First-principles data

| Formula | Symmetry | Case | Functional | Remark | Result | measured |
|---|---|---|---|---|---|---|
| ordered RuGe$_{0.5}$Si$_{0.5}$ | - | slab cut parallel to the (100) plane, approx. thickness 10 Å, Pb instead of the outermost Ge | HSEsol | - | calculated energy band gap 0.00 eV | - |
| (11$\bar{2}$0) PbCdTe$_{2}$ surface | R$\bar{3}$m | t$_{film}$ = 9.0 Å | AM05 | doubtful | calculated energy band gap 0.00 eV | - |
| tin dioxide (SnO$_{2}$) | - | slab cut parallel to the (001) plane, approx. thickness 8 Å, Si instead of the outermost Sn | GGA-PBE | - | mean nearest-neighbor separation 1.832 Å; distance between the outermost atomic planes 6.388 Å; substituent–host nearest-neighbor distance in the film 1.668 Å | - |
| SnCuO2 | P4mm | - | PBE+D3(BJ) | - | a-axis lattice constant 3.859 Å; length of lattice vector c 4.044 Å; ρ$_{calc}$ 5.910 g/cm³; mean nearest-neighbor separation 2.035 Å; mean interlayer distance 4.043 Å | - |
| Cs2ZrI6 | Fm-3m | (111) surface, 6.7 Å film | PET-OMat-S (machine-learned potential) | - | γ$_{surf}$ 0.02 J/m2 | - |
| YScCl$_{2}$ | P2/m | nanosheet, layer count 1 | PBE+D3(BJ) | - | mean nearest-neighbor separation 2.597 Å; distance between the outermost atomic planes 6.177 Å; a-axis lattice constant 3.582 Å; lattice parameter b 6.064 Å | - |
| Ba$_{2}$ScTaO$_{6}$ | Amm2 | - | GGA-PBE | - | calculated maximum gap around the Fermi energy 1.607 eV; calculated HOMO-LUMO energy gap ΔE$_{HL}$ 1.607 eV | Ba2ScTaO6 (Fm-3m): band gap 4.66 eV (powder, diffuse reflectance) |
| AuInTe2 | R3m | (11-20) surface, 9.1 Å film | PBE+D3 | - | electron affinity 4.22 eV | - |
| (11$\bar{2}$0) ordered ZnS$_{0.2}$Se$_{0.4}$Te$_{0.4}$ surface | R3m | t$_{film}$ = 4.1 Å | LDA | - | electron affinity 3.35 eV | - |
| tin diselenide (SnSe$_{2}$) | - | neutral Sn-site vacancy (V$_{Sn}$) in a sheet, 36 atoms per supercell | GGA-PBEsol | - | ionization potential (IP) 5.42 eV | - |
| ordered PtS$_{0.75}$Se$_{1.25}$ | P3m1 | neutral Se-site vacancy (V$_{Se}$) (site 2 of 5), 36 atoms per supercell | PBE+D3(BJ) | - | average DOS within approximately ±0.4 eV of the Fermi level 0.250 states/eV per atom | - |
| Nb$_{6}$CdIn | Pm$\bar{3}$ | - | vdW-DF-C09 | - | formation energy from the elements 0.11 eV per atom | - |
| ordered Sn$_{0.375}$Ge$_{0.625}$S$_{0.375}$Se$_{0.625}$ | Pm | nanosheet, layer count 1 | LDA | doubtful: it includes the strain energy of another functional's geometry | formation energy from the elements -0.26 eV per atom | - |
| SiSn | Imm2 | Mg substituting for Si (site 2 of 3), 1 in 15 | PBE+D3(BJ) | doubtful | substitution energy E$_{sub}$ 0.58 eV | - |
| (1 1 0) NiCu surface | C2/m | t$_{film}$ = 7.2 Å | GGA-PBE | - | mean nearest-neighbor separation 2.415 Å; height difference between the highest and lowest nuclei in the film 6.255 Å; minimum interatomic distance 2.355 Å | - |
| C15 Laves phase BaPd2 | Fd-3m | neutral O interstitial, 24-atom cell, Ba-rich | LDA | doubtful: it includes the strain energy of another functional's geometry | formation energy -1.76 eV | - |